With rev-vdW-DF2, we obtain for 3R graphite (C) (under biaxial strain of +1% in the (0001) plane) a calculated band gap of 0.00 eV. Measurements on unstrained C (diamond) find a band gap of 5.5 eV (indirect, CVD diamond, EELS). Calculations on Nb3TiO8 (Cmmm) (under uniaxial strain of -4.5% in the [010] direction, other dimensions fixed) with PBE yield a calculated band gap of 0.00 eV. With LDA, we obtain for K3LiO2 (Pn-3m) (4 GPa) a calculated band gap of 1.77 eV. With LDA, we obtain for InAl2BN4 (P3m1) a calculated band gap of 1.30 eV. Calculations on Ba2F2ClI (P4mm) (-0.5% uniaxial strain along [110]) with r2SCAN yield a calculated band gap of 4.95 eV. With PBEsol, we obtain for trigonal Se (P3121) (remark: doubtful: it relaxed to a cell whose proportions differ from the given one's by over 8%) a calculated band gap of 0.34 eV. As measured, it has a band gap of 1.74 eV (hexagonal, 300 K, direct). Calculations on a sheet of HSnPO3 (+2.25% uniaxial strain in its plane, at right angles to a shortest lattice vector) with HSE06@PBE yield a calculated band gap of 5.27 eV. Calculations on Na2MoCl3Br3 (R3m) with AM05 yield a calculated band gap of 0.00 eV. With PBE, we obtain for WMo3N4 (Cmce) a calculated band gap of 0.00 eV. With HSEsol, we obtain for zinc-blende SiGe (F-43m) a calculated band gap of 1.10 eV. In experiments on Si0.5Ge0.5 (alloy, amorphous), the optical gap is 1.43 eV (film, hydrogenated a-Si,Ge:H, about 50 at.% Ge, magnetron sputtered, Tauc plot). With GLLB-SC, we obtain for elpasolite Cs2LiYCl6 (Fm-3m) a calculated band gap of 8.43 eV. As measured, Cs2LiYCl6 (Fm-3m) has a band gap of 7.5 eV (estimate from optical spectroscopy). With LDA, we obtain for ScBa2TaO6 (Pmm2) a calculated band gap of 1.08 eV. In the lab, ScBa2TaO6 (Fm-3m) shows a band gap of 4.66 eV (powder, diffuse reflectance). Calculations on ScPd2In (Fm-3m) (in the ScAg2In lattice) with PBEsol yield a calculated band gap of 0.00 eV. Calculations on HfTaSi2O8 (C2/m) (under biaxial strain of -2.25% in the (100) plane) with PBE+D3(BJ) yield a calculated band gap of 0.00 eV. Calculations on a 2D slab of Sn3ZnO4 with HSE06@PBE yield a calculated band gap of 3.46 eV. With RPBE, we obtain for anatase TiO2 (under biaxial strain of +1% in the (110) plane) a calculated band gap of 2.08 eV. As measured, unstrained TiO2 (anatase, I41/amd) has a band gap of 3.2 eV (bulk value). With LDA, we obtain for Ge2BiSbTe5 (R3m) (remark: doubtful: the gap is so narrow that the bands may be crossed or inverted) a calculated band gap of 0.10 eV. With LDA, we obtain for GeSiCSn (Cm) (under biaxial strain of +1.5% in the (100) plane) a calculated band gap of 0.00 eV. Calculations on inverse spinel Mg2SnO4 (Imma) ([010]–[001] shear strain: +4.5%) with HSE06@PBE yield a calculated band gap of 4.13 eV. With HSE06@PBE, we obtain for Cd4ZnSeS4 (Cm) (+2.4% uniaxial strain along [010], other dimensions held) a calculated band gap of 1.94 eV. Calculations on thortveitite-type Cd2As2O7 (C2/m) with PBEsol yield a calculated band gap of 1.49 eV. With r2SCAN, we obtain for tetragonal BaNi2As2 (I4/mmm) a calculated band gap of 0.00 eV. In experiments on it, the band gap is 0 eV (metallic, no gap). Calculations on ScMn6Ge6 (P6/mmm) (+2% uniaxial strain along [1-100]) with PBE yield a calculated band gap of 0.00 eV. Calculations on aurivilliusite (Hg2OI) (uniaxial strain ε = -0.8% along [100]) with PBE+D3(BJ) yield a calculated band gap of 0.90 eV. Calculations on TiS2 (P-3m1) (under biaxial strain of +3% in the (0001) plane) with r2SCAN+rVV10 yield a calculated band gap of 0.00 eV. Experiment gives unstrained TiS2 (C6, P-3m1) an optical gap of 0.7 eV (298 K, Ti1+xS2, x near 0). With PBE, we obtain for Nb2RuCu (P4mm) a calculated band gap of 0.00 eV. Calculations on Nb2Zr3N5 (R-3m) (in the Hf2Zr3N5 lattice) with PBE yield a calculated band gap of 0.00 eV. Calculations on orthorhombic LaScO3 (Pnma) (+1.5% uniaxial strain along [100]) with HSE06 yield a calculated band gap of 5.86 eV. As measured, unstrained LaScO3 (Pnma) has a band gap of 6.0 eV (onset of optical conductivity). With PBE0, we obtain for calcite CaCO3 (R-3c) a calculated band gap of 7.89 eV. Calculations on BaCaTi2O6 (P4/mmm) (+1.6% uniaxial strain along [110], other dimensions held) with PBE yield a calculated band gap of 1.74 eV. With revPBE, we obtain for SrZn2Sb2 (P-3m1) a calculated band gap of 0.00 eV. Experimentally, SrZn2Sb2 (P-3m1) has a band gap of 0.27 eV (polycrystal, thermal gap from the Seebeck maximum). With PBEsol, we obtain for AgInAsCl (I212121) (ε_biax = -1.5% in the (001) plane, all other strains zero) (remark: doubtful: the gap is so narrow that the bands may be crossed or inverted) a calculated band gap of 0.03 eV.